{"formula": "AlAu2Pt", "sg": "I-4m2", "xc": "HSE06", "computed band-gap energy [eV]": 0.00}
{"formula": "rock-salt CdO", "case": "-1.2% (001) biaxial strain", "expt.": "unstrained CdO (rock-salt, Fm-3m): band gap 0.8 eV (298 K, indirect)", "xc": "WC", "computed band-gap energy [eV]": 0.00}
{"formula": "Ca3S2Se", "sg": "P-3m1", "case": "-2.4% (10-10) biaxial strain", "xc": "LDA", "computed band-gap energy [eV]": 1.90}
{"formula": "Ca3SrN4H2", "sg": "P1", "xc": "HSE06", "computed band-gap energy [eV]": 0.00}
{"formula": "InZnScLu", "sg": "I4/mmm", "case": "+3% (110) biaxial strain", "xc": "SG4", "computed band-gap energy [eV]": 0.00}
{"formula": "V3WC4", "sg": "Pmm2", "xc": "HISS", "computed band-gap energy [eV]": 0.00}
{"formula": "VLi3O4", "sg": "C2/m", "expt.": "VLi3O4 (Pmn21): optical gap 3.87 eV (single crystal, UV-visible transmission edge)", "xc": "LDA", "computed band-gap energy [eV]": 0.87}
{"formula": "SnGeC2", "sg": "Cmmm", "xc": "PBEsol", "computed band-gap energy [eV]": 1.62}
{"formula": "Tl5P3S3", "sg": "Pmm2", "xc": "MS1", "computed band-gap energy [eV]": 0.00}
{"formula": "Zn3Cd2O5", "sg": "R3m", "case": "using the Mg2Zn3O5 cell parameters", "expt.": "Cd0.4Zn0.6O (alloy, wurtzite, P63mc): optical gap 2.95 eV (direct, electrodeposited polycrystalline film, optical transmission)", "xc": "PBE0", "computed band-gap energy [eV]": 2.18}
{"formula": "In2Al5As4Bi3", "sg": "R3m", "case": "using the In2Al5As4Sb3 cell parameters", "xc": "LDA", "computed band-gap energy [eV]": 0.00}
{"formula": "YBO3", "sg": "P21/m", "case": "on the lattice of LaBO3", "xc": "LDA", "computed band-gap energy [eV]": 4.10}